{"compound": "RhTeCl", "space_group": "C2/m", "method": "r2SCAN+rVV10", "calculated band gap [eV]": 0.9, "experiment": "band gap = 0.7 eV (295 K, transmission EELS excitation onset)"}